First-principles data

Task: estimate the r2SCAN+rVV10 result for W2Tl6TeO18 in P2_1.
Answer: shear modulus μ 32 GPa and Young's modulus of elasticity 88 GPa

Task: estimate the r2SCAN result for NbNa2SbO6 in R3.
Answer: shear modulus μ 41 GPa and Young's modulus of elasticity 106 GPa

Task: estimate the r2SCAN result for AgCuTi2 in P4/nmm.
Answer: shear modulus μ 52 GPa and Young's modulus of elasticity 137 GPa

Q: What does PBEsol give for CaCu2Be2Si in Cmmm?
A: The shear modulus μ is 71 GPa and the Young's modulus of elasticity is 175 GPa.

Task: estimate the r2SCAN result for zirconium oxide (ZrO2) in P2_1/m.
Answer: shear modulus μ 74 GPa and Young's modulus of elasticity 193 GPa
In the lab, ZrO2 (phase not stated) shows a shear modulus of 95 GPa (ceramic, 298 K, dense, CaO-stabilised) and a Young's modulus of 207 GPa (ceramic, typical value).

Task: estimate the r2SCAN result for NaBa3TaO6 in R-3c.
Answer: shear modulus μ 44 GPa and Young's modulus of elasticity 113 GPa

Task: estimate the r2SCAN result for dithallium sulfide (Tl2S) in P6_3/mmc.
Answer: shear modulus μ 7 GPa and Young's modulus of elasticity 19 GPa

Q: What does r2SCAN give for LuPrO2I2 in P4mm?
A: The shear modulus μ is 18 GPa and the Young's modulus of elasticity is 44 GPa.

Q: What does PBEsol give for Al3Ti2Sc in Cmmm?
A: The shear modulus μ is 56 GPa and the Young's modulus of elasticity is 142 GPa.

Q: What does r2SCAN+D4 give for AlGeTe in P-3m1?
A: The shear modulus μ is 20 GPa and the Young's modulus of elasticity is 48 GPa.

Task: estimate the r2SCAN+rVV10 result for Ac2TeSe in Fd-3m.
Answer: shear modulus μ 26 GPa and Young's modulus of elasticity 70 GPa

Q: What does r2SCAN+rVV10 give for BeHgO2 in P2_1?
A: The shear modulus μ is 32 GPa and the Young's modulus of elasticity is 85 GPa.

Task: estimate the r2SCAN result for CoNiO2 in R-3m.
Answer: shear modulus μ 83 GPa and Young's modulus of elasticity 220 GPa

Task: estimate the r2SCAN result for Ta10BaS4 in P4/mmm.
Answer: shear modulus μ 45 GPa and Young's modulus of elasticity 120 GPa

Q: What does r2SCAN give for gadolinium disilicate (Gd2Si2O7) in P2_1/c?
A: The shear modulus μ is 54 GPa and the Young's modulus of elasticity is 139 GPa.

Q: What does r2SCAN+rVV10 give for stannous sulfide (SnS) in P2_13?
A: The shear modulus μ is 8 GPa and the Young's modulus of elasticity is 22 GPa.
In the lab, SnS (Pnma) shows a shear modulus of 23.1 GPa (at room temperature, from the speeds of sound, on a sintered polycrystal) and a Young's modulus of 39.6 GPa (ultrasonic pulse echo).

Q: What does r2SCAN give for ThCeN2 in R-3m?
A: The shear modulus μ is 85 GPa and the Young's modulus of elasticity is 213 GPa.

Q: What does r2SCAN+rVV10 give for BeBa2SiO2N2 in C2?
A: The shear modulus μ is 39 GPa and the Young's modulus of elasticity is 104 GPa.

Task: estimate the r2SCAN+rVV10 result for V10S21 in P-1.
Answer: shear modulus μ 29 GPa and Young's modulus of elasticity 71 GPa

Q: What does PBEsol give for Al4NiCoLi2 in P4/mmm?
A: The shear modulus μ is 60 GPa and the Young's modulus of elasticity is 145 GPa.

Task: estimate the r2SCAN+D4 result for Hf2ON2H2 in R-3m.
Answer: shear modulus μ 47 GPa and Young's modulus of elasticity 118 GPa

Task: estimate the r2SCAN result for In2Sc7B10Sb in P3m1.
Answer: shear modulus μ 98 GPa and Young's modulus of elasticity 235 GPa

Q: What does r2SCAN give for Zr26K11N39 in P-1?
A: The shear modulus μ is 66 GPa and the Young's modulus of elasticity is 167 GPa.

Task: estimate the r2SCAN+rVV10 result for Ga4SbAs3 in P-43m.
Answer: shear modulus μ 43 GPa and Young's modulus of elasticity 108 GPa